Calculated properties

- Pb6S3SeTe2 [P2/m, monoclinic]: r2SCAN calculated electronic band gap 0.49 eV
- scheelite-type ZrSiO4: HSE06@PBE calculated width of the largest electronic gap close to E_F 6.340 eV, calculated HOMO-LUMO gap 6.340 eV; vs experiment: ZrSiO4 (phase not stated): band gap = 6.5 eV
- NbSi4C5 [Cm, monoclinic]: GFN1-xTB (tight binding) electronic density of states near the Fermi level (within about 0.4 eV) 0.361 states/eV per atom
- Ga3AlO6 [Cm], neutral O vacancy (site 6 of 6), 30-atom cell: HSE06@PBE calculated width of the largest electronic gap close to E_F 3.180 eV, calculated HOMO-LUMO gap 3.180 eV; vs experiment: Al0.5Ga1.5O3 (alloy, monoclinic beta, C2/m): band gap = 5.15 eV (film, XPS energy loss onset)
- lonsdaleite (C) [P63/mmc, hexagonal], (10-11) slab, 4.8 Å film, hydrogen-capped: PBEsol+D3 (remark: doubtful: it includes the strain energy of another functional's geometry) surface formation energy with respect to the bulk and H2 molecules -0.882 J m-2
- Sb2Te3 [R-3m], sheet, 1 layer: PBE+D3(BJ) cleaving energy 0.50 J m-2
- phenacite-type Ge3N4, (0001) slab, 6.2 Å film: PBE E_vac − E_CBM 5.04 eV
- zinc-blende HgSe [F-43m], (110) surface, 15.5 Å film: Stillinger-Weber (force field) surface formation energy 0.53 J m-2